1. T2-Al2C2Mg (space group P-3m1, trigonal), at 4 GPa: PW91 hole eff. mass (directional harmonic avg.) 0.622 m₀
2. rutile SnO2 (space group P42/mnm), -1.6% biaxial strain in the (001) plane: DFT (PBEsol) hole eff. mass (directional harmonic avg.) 1.381 m₀, G_VRH 87.28 GPa, modulus of elasticity (Hill average) 230.2 GPa, C11 248.6 GPa, C12 192.4 GPa [expt.: unstrained SnO2 (P42/mnm): Young's modulus 262 GPa (single crystal, Voigt-Reuss-Hill average of ultrasonic elastic constants), C12 177.2 GPa (single crystal); unstrained SnO2 (cassiterite (rutile structure), P42/mnm): C11 261.7 GPa (298 K); unstrained SnO2 (rutile, P42/mnm): shear modulus 101.67 GPa (298 K, Hill average from single-crystal constants, ultrasonic pulse)]
3. tetragonal GeO2, at 8 GPa: PBE+D3 hole eff. mass (directional harmonic avg.) 1.296 m₀
4. cadmium telluride CdTe, +1% biaxial strain in the (001) plane: DFT-LDA hole eff. mass (directional harmonic avg.) 0.116 m₀, E_strain 0.565 meV/atom, average in-plane stress (tensile positive) 0.422 GPa [expt.: unstrained CdTe (zincblende, F-43m): hole mass 0.75 m_e]
5. magnesite (CMgO3) (space group R-3c, rhombohedral): DFT (PBEsol) hole eff. mass (directional harmonic avg.) 3.155 m₀
6. zinc-blende SZn (space group F-43m, cubic): r2SCAN meta-GGA hole eff. mass (directional harmonic avg.) 0.399 m₀ [expt.: hole mass 0.59 m_e (zincblende, 300 K)]
7. cadmium zinc sulfide CdZnS2 (space group P-4m2, tetragonal): PBEsol+D3(BJ)+SOC hole eff. mass (directional harmonic avg.) 0.345 m₀
8. Al2BGaN4 (space group I-42m, tetragonal), +1.6% biaxial strain in the (100) plane: DFT (PBEsol) hole eff. mass (directional harmonic avg.) 0.577 m₀, G_VRH 143.8 GPa, modulus of elasticity (Hill average) 353.1 GPa, E_strain 4.954 meV/atom, average in-plane stress (tensile positive) 5.414 GPa